Simulation summary

benzene I (C6H6), +0.75% biaxial strain parallel to (010) by r²SCAN+D3(BJ) → a-axis lattice constant 6.649 Å, b-axis lattice constant 7.252 Å, length of lattice vector c 9.296 Å, ρ 1.157 g/cm3, nearest-neighbor distance averaged over all atoms 1.083 Å, shortest H–X distance (X in the first shell) 1.082 Å [lab value: C6H6 (Pbca): a = 6.914, b = 7.476, c = 9.563 Å (150 K, X-ray diffraction, on the paper's own axes)]
VPt in P4/mmm by HSE → calculated band gap Eg 0.00 eV
ZrVCu2Ga4 in P4mm, No. 99, under uniaxial strain of +1.5% in the [100] direction by GGA-PBEsol → V/N 15.0 Å3/atom
CaTlInPbCl6 in R3 by GGA-PBEsol → formation energy -1.43 eV/atom